First-principles data

## ordered Sn₀.₂₅Si₀.₇₅C (P3m1), (0001) plane strained biaxially by +1.5%
DFT-PBE results
V/N: 12 A^3/atom

## Ti₂HfCN₂ (I4/mmm)
DFT-PBEsol results
V/N: 10 A^3/atom

## SnS2 (Fd-3m), +0.8% uniaxial strain along [111]
PET-OMat-S+D3(BJ) (machine-learned potential) results
V/N: 23 A^3/atom

## Mg2CaHgO4 (R3m)
DFT-PBE results
V/N: 12 A^3/atom

## ordered GaP₀.₆As₀.₄ (R3m), uniaxial strain ε = -1% along [0001]
DFT-PBEsol results
V/N: 21 A^3/atom

## magnesium telluride (MgTe) (F4̄3m)
PBE+D4 results
V/N: 34 A^3/atom
experimental value: MgTe (P63mc): volume 32.42 Å³/atom (diffraction)

## Ba4SbNbS8 (C2/m)
PET-OMat-S (machine-learned potential) results
V/N: 28 A^3/atom

## zinc-blende boron arsenide
PBEsol+D3(BJ) results
V/N: 14 A^3/atom
experimental value: volume 13.63 Å³/atom (diffraction)

## HfZr2N3 (P2/m), +1.5% biaxial strain in the (001) plane
SevenNet-0 (machine-learned potential) results
V/N: 12 A^3/atom

## Li16Ta2N8O (R-3)
DFT-PBE results
V/N: 10 A^3/atom

## SnGeSi₂O₈ (P1), uniaxial strain ε = +1.5% along [001]
rigid-ion Morse (force field) results
remark: doubtful
V/N: 20 A^3/atom

## Ga3AsSb2 (I-4m2)
DFT-PBEsol results
V/N: 27 A^3/atom

## TaHf₂NbSi₄ (tantalum hafnium niobium silicide) (Pmmm)
DFT-r2SCAN results
V/N: 16 A^3/atom

## Mg2Ag3Zn (R-3m)
MACE-MPA-0 (machine-learned potential) results
V/N: 19 A^3/atom

## AuHgSn8 (C222), +0.8% uniaxial strain along [100]
DFT-PBE results
V/N: 27 A^3/atom

## magnesium oxide (MgO)
DFT-PBEsol results
V/N: 9 A^3/atom
experimental value: volume 9.44 Å³/atom (diffraction)

## ZnSiAsSb (R3m), -0.5% biaxial strain in the (0001) plane
SevenNet-l3i5 (machine-learned potential) results
V/N: 25 A^3/atom

## SiO2 (Fd-3m), +2.4% uniaxial strain along [001]
DFT-PBE results
V/N: 18 A^3/atom
experimental value: unstrained SiO2 (Fd-3m): volume 15.04 Å³/atom (diffraction)

## barium hydride fluoride (BaHF) (F4̄3m)
DFT-r2SCAN results
V/N: 20 A^3/atom

## CuAu-ordered GaAlAs2 (P-4m2), -1% biaxial strain in the (001) plane
GFN1-xTB (tight binding) results
V/N: 23 A^3/atom

## ScBN₂ (P3m1), at p = 4 GPa
DFT-PBE results
V/N: 10 A^3/atom

## 1T-TiSe2 (P-3m1), at 2 GPa
optB88-vdW results
V/N: 21 A^3/atom
experimental value: TiSe2 (P-3m1) at ambient pressure: volume 21.60 Å³/atom (diffraction)

## AgCrSeTe (R3m)
DFT-PBEsol results
V/N: 22 A^3/atom

## ZrCo6Ge6 (P6/mmm), -1.5% biaxial strain in the (0001) plane
PET-MAD-S 1.6 (machine-learned potential) results
V/N: 13 A^3/atom
experimental value: unstrained ZrCo6Ge6 (P6/mmm): volume 13.32 Å³/atom (diffraction)